GeSn₂N₄ (P2₁/m, no. 11) was studied in DFT-r2SCAN, where its atomic volume equals 15 Å³/atom.
Within DFT-PBEsol, diindium pentatelluride (I4/m, no. 87) is found to have an atomic volume of 33 Å³/atom. In the lab, In2Te5 (C2/c) shows a volume of 35.19 Å³/atom (diffraction).
Within DFT-r2SCAN, AlGaN2 (P4/mmm) is found to have an atomic volume of 9 Å³/atom.
Within DFT-r2SCAN, Si₆SnGe₅ (P31m, no. 157) is found to have an atomic volume of 22 Å³/atom.
Zr₂NiP (P2₁/m, no. 11) was studied in DFT-PBE, where its atomic volume equals 17 Å³/atom.
In₄AlGaAs₆ (C222, no. 21) was studied in PET-MAD-S 1.6 (machine-learned potential), where its atomic volume equals 26 Å³/atom.
LaCo₂B₂ (I4/mmm, no. 139) was studied in MACE-MPA-0 (machine-learned potential), where its atomic volume equals 13 Å³/atom.
Within DFT-PBEsol, Pb₃Sn₂S₅ (C2/m, no. 12) is found to have an atomic volume of 25 Å³/atom.
tetragonal molybdenum(IV) oxide was studied in DFT-PBEsol, where its atomic volume equals 11 Å³/atom. In the lab, it shows a volume of 11.02 Å³/atom (diffraction).
Zn₂SeTe (P-4m2, no. 115) was studied in DFT-PBEsol, where its atomic volume equals 25 Å³/atom.
Within PBE+D3(BJ), ZrTaSnS₆ (Cm, no. 8) is found to have an atomic volume of 21 Å³/atom.
Nb2As3P (Cm) was studied in DFT-r2SCAN, where its atomic volume equals 18 Å³/atom.
Pt₆CoIrSi₈ (Cm, no. 8) was studied in DFT-r2SCAN, where its atomic volume equals 15 Å³/atom.
anatase-type ZrO2 (I41/amd) was studied in SevenNet-0 (machine-learned potential), where its atomic volume equals 15 Å³/atom. In the lab, ZrO2 (P21/c) shows a volume of 11.72 Å³/atom (diffraction).
ilmenite-type magnesium metasilicate was studied in DFT-PBE, where its atomic volume equals 9 Å³/atom. When it is measured, the volume is 8.75 Å³/atom (diffraction).
Within Stillinger-Weber (force field), Cd₄TeSSe₂ (Pm, no. 6) is found to have an atomic volume of 28 Å³/atom.
NbC (P63/mmc) was studied in DFT-PBEsol, where its atomic volume equals 11 Å³/atom. In experiments on NbC (Fm-3m), the volume is 11.16 Å³/atom (diffraction).
Within r2SCAN+D3(BJ), WMoTe₄ (Pmn2₁, no. 31) is found to have an atomic volume of 26 Å³/atom.
In₄Te₂SeS (Pm, no. 6) was studied in PET-MAD-S 1.6+D3(BJ) (machine-learned potential), where its atomic volume equals 31 Å³/atom.
Within DFT-r2SCAN, CSiO₄ (C222₁, no. 20) is found to have an atomic volume of 10 Å³/atom.
In₅P₄Sb (R3m, no. 160) was studied in DFT-PBEsol, where its atomic volume equals 27 Å³/atom.
Nb₈CN₅ (C222, no. 21) was studied in PET-OMAD-S (machine-learned potential), where its atomic volume equals 12 Å³/atom.
zincblende zinc monoselenide was studied in rev-vdW-DF2, where its atomic volume equals 24 Å³/atom. When ZnSe (F-43m) is measured, the volume is 22.76 Å³/atom (diffraction).
InGa₂P₃ (Cm, no. 8) was studied in SevenNet-l3i5 (machine-learned potential), where its atomic volume equals 23 Å³/atom.
Within DFT-PBEsol, YScTa₂O₈ (P2, no. 3) is found to have an atomic volume of 12 Å³/atom.
Mo₄SSe₇ (Cm, no. 8) was studied in MACE-MPA-0+D3(BJ) (machine-learned potential), where its atomic volume equals 20 Å³/atom.
Within DFT-PBE, fcc palladium is found to have an atomic volume of 15 Å³/atom. In the lab, it shows a volume of 14.71 Å³/atom (diffraction).
InAl4P2As3 (R3m) was studied in PET-MAD-S 1.6 (machine-learned potential), where its atomic volume equals 23 Å³/atom.
Si3C2Sn (Cmc21) was studied in MACE-MPA-0 (machine-learned potential), where its atomic volume equals 15 Å³/atom.
InGaSSe (Cm, no. 8) was studied in PET-OMAD-S+D3(BJ) (machine-learned potential), where its atomic volume equals 24 Å³/atom.
Al3GaP2As2 (R3m) was studied in GFN1-xTB (tight binding), where its atomic volume equals 22 Å³/atom.
Within SevenNet-l3i5 (machine-learned potential), GdN (Fm-3m) is found to have an atomic volume of 16 Å³/atom. Measurements on GdN (Fm-3m) find a volume of 15.62 Å³/atom (diffraction).